DFT results

When hexagonal ordered W0.25Mo0.75S2 (P-6m2, hexagonal) is calculated with GFN1-xTB (tight binding) (remark: doubtful: it relaxed to a cell whose proportions differ from the given one's by over 8%), the elastic tensor component C13 is 12.26 GPa, the elastic tensor component C33 is 82.50 GPa, the elastic tensor component C44 is 7.84 GPa and the Poisson's ratio (Hill) is 0.291.
We ran vdW-DF-cx on orthorhombic GeSi2O6 (C222, orthorhombic) (uniaxial [001] strain of -0.8%) and found that its calculated minimum direct energy gap is 4.381 eV.
We ran PW91 on an ultrathin sheet of In3AlGa2Se6 (strained +1.2% along both in-plane axes) (remark: doubtful) and found that its ionization potential is 5.85 eV.
We ran LDA on monoclinic CuP2 (P21/c, monoclinic) and found that its calculated bandgap energy is 0.79 eV. In the lab, it shows a band gap of 1.51 eV (optical absorption edge at room temperature).
We ran PBE on trigonal NiCuAl3 (P-3m1, trigonal) and found that its formation enthalpy is -0.43 eV atom⁻¹.
When monoclinic GeSi2 (C2/m, monoclinic) is calculated with PET-OMat-S (machine-learned potential), the V/N is 21.4 Å³ per atom.
When cinnabar CdTe (P3121) (on the lattice of HgTe) is calculated with revPBE, the calculated bandgap energy is 0.16 eV. Experiment gives unstrained CdTe (F-43m) a band gap of 1.56 eV (bulk).
When demicheleite-(I) (BiSI) is calculated with r2SCAN+rVV10, the average electron effective mass is 0.35 m_e.
When cubic CoCuAl (F-43m, cubic) is calculated with SevenNet-0 (machine-learned potential) (remark: without LO-TO splitting), the top zone-centre optical mode is 311 cm⁻¹.
We ran PET-OMat-S (machine-learned potential) on SnSi2Ge3 (C222) and found that its lowest zone-centre optic mode frequency (negative when imaginary) is 60.65 cm⁻¹.
When orthorhombic ordered Hf0.75Ti0.25Si2 (C222, orthorhombic) (+2% (001) biaxial strain) is calculated with PBE, the calculated bandgap energy is 0.00 eV.
We ran PBE on rhombohedral GeS (R3m, rhombohedral) and found that its calculated minimum direct energy gap is 0.541 eV. In the lab, GeS (Pnma) shows a smallest direct gap of 1.7 eV (single crystal, 20 K, photoreflectance).
We ran PBE+U on cubic Pb2Ni2OF6 (Fd-3m, cubic) and found that its largest local magnetic moment (spin contribution) is 1.840 Bohr magnetons.
We ran PBEsol on trigonal B3NP2 (P3m1, trigonal) (remark: doubtful) and found that its ε(0) is 10.3.
When orthorhombic ordered Sn0.25Si0.75 (Fmm2, orthorhombic) is calculated with LDA, the lowest zone-centre optic mode frequency (negative when imaginary) is 98.40 cm⁻¹.
When hexagonal Zr3Si3N8 (P-6, hexagonal) is calculated with PET-OMat-S (machine-learned potential), the incompressibility is 130 GPa.
We ran vdW-DF2 on an ultrathin sheet of ordered In0.75Ga0.25Se0.75S0.25 (strained -2.4% along both in-plane axes) (remark: doubtful) and found that its ionization potential is 6.10 eV.
We ran PBE on tetragonal MoFeIn (I4mm, tetragonal) (lattice fixed to that of MoFeAl) and found that its magnetic moment per atom is 0.33 μ_B/atom.
When InGaAlAs3 (Imm2) is calculated with HSE06@PBE, the calculated bandgap energy is 1.25 eV.
When trigonal NbWSSe3 (P3m1, trigonal) (+1% (0001) biaxial strain) is calculated with PBE+D3(BJ), the out-of-plane strain ε_⊥ for the (0001) orientation is -0.311 %.
We ran PBEsol on rhombohedral ScAlO3 (R3m, rhombohedral) and found that its calculated bandgap energy is 2.73 eV.
When rhombohedral LiAgNb2O6 (R3, rhombohedral) is calculated with WC, the formation enthalpy is -2.29 eV atom⁻¹.
When monoclinic RbOH (P21/m, monoclinic) is calculated with LDA, the relative permittivity ε_r (electronic contribution, averaged over directions) is 2.552 and the n_avg (long-wavelength limit, mean over directions) is 1.597.
When Li6SbBi (R-3m) is calculated with PBE, the average electron effective mass is 0.34 m_e.
When CrMn6SbO12 (C2/m) is calculated with PBE+U, the V/N is 10.8 Å³ per atom.
When trigonal ordered Ta0.5Nb0.5N (P3m1, trigonal) is calculated with SevenNet-0 (machine-learned potential), the lowest zone-centre optic mode frequency (negative when imaginary) is 66.20 cm⁻¹.
When a sheet of TiSeTe is calculated with PBE, the electron affinity χ is 5.14 eV.
We ran PBE on hexagonal ordered Si0.5Sn0.5 (P63/mmc, hexagonal) (remark: doubtful: it includes the strain energy of another functional's geometry) and found that its relative energy vs. the P-3m1 polymorph is 151.0 meV per atom.
When LiLaCdSb2 (Pmmm) (at 5 GPa) is calculated with vdW-DF-C09, the near-Fermi-level density of states (DOS, window half-width ≈ 0.2 eV) is 0.361 states/eV per atom.
When tetragonal BaMnAu2 (P4/mmm, tetragonal) (-1% (110) biaxial strain) is calculated with SevenNet-0 (machine-learned potential), the V/N is 24.4 Å³ per atom.
We ran PBE+D3(BJ) on trigonal SbGaN2 (P3m1, trigonal) and found that its cell parameter a is 3.246 Å, its lattice parameter c is 6.855 Å, its volumetric mass density is 5.826 g/cm³ and its average nearest-neighbour interatomic distance is 2.031 Å.
When tetragonal ordered KBr0.5I0.5 (P4/mmm, tetragonal) (under +4.5% shear between [100] and [001]) is calculated with GW (G0W0 from PBE), the calculated minimum direct energy gap is 5.304 eV.